Ba2CdAs2 (Cmc21); r²SCAN+rVV10; volume per atom 32.2 A^3/atom [measured: volume 32.18 Å³/atom (150 K, diffraction)]
Zr7Zn (P-6m2); DFT-PBEsol; theoretical VBM–CBM gap 0.00 eV
LiMgRhZn (F-43m); DFT-r2SCAN; ρ(300 K) 6.8 μΩ-cm
Ni2TaTe3 (P21/m); r²SCAN+rVV10; magnetization M 0.00 μB/atom
SrHg (Pm-3m); DFT-r2SCAN; width of the transparency window above the lowest plasmon 0.00 eV; width of the energy window where the principal components of Re ε differ in sign 0.00 eV; lightness in CIE L*a*b* colour space 86; lowest plasma energy Ep over electric-field directions 5.43 eV; quasi-static Q_LSPR (−ε1/ε2) at 633 nm 1.28; VLT of a 10 nm film 49 %
SrMg2N2 (P-3m1); r²SCAN+rVV10; highest Γ-point phonon frequency without LO–TO splitting 511 cm-1; absolute Raman efficiency of the dominant line at wavenumbers greater than 50 cm⁻¹ 121.0 10⁻⁹ per cm and steradian; total Raman scattering efficiency above 50 cm⁻¹ (excluding LO modes) 269.8 10⁻⁹ per cm and steradian; strongest-peak-to-total Raman area ratio A_peak/A_total 45 %
Cs2LiVS4 (Fddd); DD-r²SCANH with spin-orbit coupling; theoretical VBM–CBM gap 3.63 eV
Y2MgCu2 (P4/mbm); DFT-r2SCAN; density 5.07 g/cm3; energy relative to the most stable decomposition products -13 meV per atom; cohesive energy Ec 3.78 eV/atom; N(EF) 1.07 per eV per atom